Calculated properties

We ran r²SCAN on MnCoB2 (Pmc2_1) and found that its maximum atomic magnetic moment μ_max is 2.19 Bohr magnetons, its μ0M is 0.84 T, its magnitude of the spin polarization at the Fermi level is 49 % and its lowest energy among non-FM spin configurations, referenced to FM is 48 meV per magnetic atom. In experiments on Co0.5Mn0.5B (alloy, Pnma), the saturation moment per atom is 0.4245 μB (VSM).

When Tl2Cu2SnSe4 (Ibam) is calculated with r2SCAN+rVV10, the formation energy is -0.4 eV atom⁻¹.

We ran diffusion Monte Carlo on cohesion (with LDA's fixed nodes) on orthorhombic silicon disulfide (Ibam) and found that its atomisation energy per atom calculated with diffusion QMC is 4.28 eV atom⁻¹. Experiment gives it a cohesive energy of 4.21 eV per atom (heats of formation).

We ran r²SCAN on La2Ni3Zn14 (R-3m) and found that its net magnetic moment μ is 0.0 Bohr magnetons per atom.

When LiCr2O5 (C2/c) is calculated with r2SCAN+U, the maximum atomic magnetic moment μ_max is 2.07 Bohr magnetons, the μ0M is 0.38 T, the magnitude of the spin polarization at the Fermi level is 100 % and the lowest energy among non-FM spin configurations, referenced to FM is 28 meV per magnetic atom.

When La2Cu11Zn6 (R-3m) is calculated with r²SCAN, the net magnetic moment μ is 0.0 Bohr magnetons per atom.

When YNiAl4Ge2 (R-3m) is calculated with r²SCAN, the net magnetic moment μ is 0.0 Bohr magnetons per atom.

We ran r²SCAN on MgAl2H8 (magnesium alanate) (Immm) and found that its formation energy is -0.1 eV atom⁻¹. As measured, MgAl2H8 (P-3m1) has a formation enthalpy of -96.6 kJ/mol, or -0.091 eV/atom (single crystal).